First-principles data

MnCo2Ge (Fm-3m, No. 225), Al substituting for Ge, sublattice concentration 1/8
functional: r2SCAN
near-Fermi-level density of states (DOS, window half-width ≈ 0.4 eV): 0.412 states/eV per atom
spin polarization ratio near the Fermi energy: 52.94 %
net magnetic moment of the simulation cell (spin only): 39.26 μ_B
maximum spin magnetic moment on a single atom: 3.216 μ_B

BaCaAl4O8 (Pm, No. 6)
functional: HSE06
average distance from Ca to its 7 nearest neighbors: 2.532 angstrom
average distance from Ba to its 7 nearest neighbors: 2.598 angstrom

Ca5Ir3O12 (P-62m, No. 189)
functional: r2SCAN
near-Fermi-level density of states (DOS, window half-width ≈ 0.4 eV): 0.515 states/eV per atom

Si2CGe (Fmm2, No. 42), (110) face, 9.7 Å thick film
functional: TASK
ionization potential (IP): 4.89 eV

NiAu4Cu5 (P4/mmm, No. 123), (110) face, 8.2 Å thick film
functional: optPBE-vdW
remark: doubtful
near-Fermi-level density of states (DOS, window half-width ≈ 0.2 eV): 0.408 states/eV per atom

Sc2IrPd3Si4 (P-4m2, No. 115), neutral Si-on-Pd antisite (5-fold site), 40-atom supercell, referenced to the pure elements
functional: r2SCAN
energy of formation: 1.80 eV

Sr2ZrTiO6 (I4/m, No. 87), (100) face, 8.4 Å thick film
functional: HSE06
CBM depth below vacuum: 2.52 eV

Ba2Lu2O5 (Ima2, No. 46), neutral O monovacancy (site 3 of 3), 36-atom supercell, referenced to the pure elements
functional: PBEsol
energy of formation: 5.83 eV

SrTl2O2 (R-3m), sheet, 1 layer
functional: vdW-DF3-opt2
ionization potential (IP): 5.33 eV

Li2MnZrSe4 (P2/m, No. 10), neutral Mn-on-Li antisite (site 1 of 2), 32-atom supercell, referenced to the pure elements
functional: r2SCAN
remark: not the ground state
energy of formation: 1.39 eV

NbSn4S6Se4 (P3m1, No. 156)
functional: r2SCAN+D3(BJ)
cell length a: 3.668 angstrom
unit-cell edge length c: 30.23 angstrom

LiH2AsOF6 (Imma), Mg substituting for Li, 1 in 4
functional: PBEsol
remark: doubtful: two programs disagree under PBEsol
ΔE_sub: -0.41 eV

V5Ni (Cmmm, No. 65)
functional: MACE-MPA-0 (machine-learned potential)
volume: 12.9 Å³/atom

Au2Ag3 (I4/mmm, No. 139), Li substituting for Ag (next to 8 Ag and 4 Au), sublattice concentration 1/15
functional: r2SCAN+SOC
near-Fermi-level density of states (DOS, window half-width ≈ 0.4 eV): 0.241 states/eV per atom

Al8N4AsP3 (Cm)
functional: SevenNet-l3i5 (machine-learned potential)
Voigt–Reuss–Hill shear modulus: 40.55 GPa
VRH Young's modulus: 106.7 GPa
highest zone-center phonon frequency of the computed cell: 589.5 cm⁻¹
enthalpy of mixing ΔH_mix from the Pmn21 end members Al2NP and Al2NAs: -0.516 meV/atom
VRH Poisson's ratio: 0.316
estimated Vickers hardness (empirical correlation): 6.124 GPa

SrRu2O6 (P6_3/mcm, No. 193)
functional: r2SCAN
computed band gap Eg: 0.00 eV
experiment: SrRu2O6 (P-31m): band gap 0.4 eV (single crystal, 10 K, Ru L3 RIXS)

TlMnCl3 (Pnma, No. 62), (010) face, 3.8 Å thick film
functional: r2SCAN
γ_surf: 0.15 J m-2

Ti5Mn4Cu (P4/mmm, No. 123)
functional: r2SCAN
remark: doubtful
net magnetic moment μ: 0.28 Bohr magnetons per atom

KDP-type H6AsNO4, C substituting for N, sublattice concentration 1/4
functional: r2SCAN+D3(BJ)-ATM
remark: doubtful: the cell's symmetry or starting geometry may have kept it from a lower structure
maximum spin magnetic moment on a single atom: 0.210 μ_B

AuCu7Sn8 (P2/m, No. 10), neutral Cu monovacancy (site 4 of 5), 32-site supercell
functional: r2SCAN
average displacement of first-nearest-neighbor atoms away from the defect site: -0.050 angstrom
maximum host-atom displacement Δr_max: 0.120 angstrom

NiPS (Pca2_1, No. 29), neutral Ni monovacancy, 24-atom supercell, referenced to the pure elements
functional: rMS-RPBEl
remark: doubtful: it includes the strain energy of another functional's geometry
energy of formation: 2.05 eV

Zr2AuB2 (Cmmm, No. 65), Sc substituting for Zr, sublattice concentration 1/12
functional: PET-MAD-S 1.6 (machine-learned potential)
ΔE_sub: 0.07 eV

Nb2ZrVB3 (Cm, No. 8)
functional: optB86b-vdW
remark: doubtful: it includes the strain energy of another functional's geometry
enthalpy of mixing ΔH_mix from the C2/m end members Nb2V2B3 and Nb2Zr2B3: 45.41 meV/atom

W2Mo3S9Se (Cm), sheet, 1 layer
functional: r2SCAN+D3(BJ)
remark: doubtful
CBM depth below vacuum: 4.10 eV